RPBE predicts that monoclinic K$_6$P$_5$S$_{20}$Yb$_3$ (C2/c, monoclinic) has an energy of formation of -0.94 eV/atom.
PBE+D3 predicts that triclinic FeGeH$_6$O$_6$ (P1, triclinic) (remark: D3 may have made this false) has an energy of formation of -1.18 eV/atom.
r2SCAN+D3 predicts that orthorhombic Se$_4$Sn$_2$Sr (Fdd2, orthorhombic) (remark: it relaxed far from the starting structure) has an energy of formation of -0.97 eV/atom.
OFR2 gives Tl4Ta2S11 (P-1) an energy of formation of -0.62 eV/atom.
optB88-vdW gives mullite-type BiMn$_2$O$_5$ an energy of formation of -1.84 eV/atom.
revPBE+D3 gives orthorhombic Al$_2$NiY (Cmcm, orthorhombic) an energy of formation of -0.64 eV/atom.
PBE0 gives monoclinic Bi$_2$Cl$_8$Hg$_3$S$_2$ (C2/m, monoclinic) an energy of formation of -0.80 eV/atom.
r2SCAN+rVV10 predicts that vacancy-ordered double perovskite Cs$_2$I$_6$Te has an energy of formation of -0.95 eV/atom.
AM05 predicts that Th3P4-type Hf$_3$N$_4$ has an energy of formation of -1.62 eV/atom.
When GaRh (Pm-3m) is measured, the formation enthalpy is -146.4 kJ/mol (powder, high-temperature direct synthesis calorimetry). r2SCANh predicts that B2 GaRh has an energy of formation of -0.85 eV/atom.
DFT (r2SCAN) predicts that tetragonal Ge$_3$Nb$_5$ has an energy of formation of -0.54 eV/atom.
In the lab, BiClS (Pnma) shows a formation enthalpy of -207.5 kJ/mol (powder, 298 K, decomposition pressure measurements). rev-vdW-DF2 gives demicheleite-(Cl) (BiClS) an energy of formation of -0.77 eV/atom.
hybrid DFT (HSE06) predicts that fluorite-type AuGa$_2$ has an energy of formation of -0.23 eV/atom.
optB86b-vdW predicts that hexagonal C$_2$SiTi$_3$ (P6$_3$/mmc, hexagonal) has an energy of formation of -0.92 eV/atom.
r2SCANh predicts that tetragonal InLa$_4$S$_9$Sb (P4$_1$2$_1$2, tetragonal) has an energy of formation of -1.93 eV/atom.
Experiment gives K2O2 (Cmce) a formation enthalpy of -496 kJ/mol (298 K). revPBE+D3 gives orthorhombic K$_2$O$_2$ (Cmce, orthorhombic) an energy of formation of -1.12 eV/atom.
In experiments on AgGaS2 (I-42d), the formation enthalpy is -302.8 kJ/mol (298 K, EMF). revPBE gives chalcopyrite AgGaS$_2$ an energy of formation of -0.48 eV/atom.
optB88-vdW predicts that tetragonal Ga$_4$GePb$_4$S$_{12}$ (P$\bar{4}$2$_1$c, tetragonal) has an energy of formation of -0.66 eV/atom.
rVV10 predicts that TaNi3 (P21/m) has an energy of formation of -0.36 eV/atom.
optB88-vdW gives rhombohedral PtTe (R$\bar{3}$m, rhombohedral) an energy of formation of -0.32 eV/atom.
When H2MgO2 (P-3m1) is measured, the formation enthalpy is -924.8 kJ/mol (298.15 K, assessed experimental reference value). DFT (PBE) gives brucite (H$_2$MgO$_2$) an energy of formation of -1.72 eV/atom.
revPBE predicts that tetragonal Br$_2$CuO$_2$Sr$_2$ (I4/mmm, tetragonal) (remark: it relaxed far from the starting structure) has an energy of formation of -1.84 eV/atom.
revTPSS gives C15 LaRh$_2$ an energy of formation of -0.64 eV/atom.
In the lab, B4C (R-3m) shows a formation enthalpy of -71 kJ/mol, or -0.147 eV/atom (298 K). hybrid DFT (HSE06) gives rhombohedral B$_4$C an energy of formation of -0.03 eV/atom.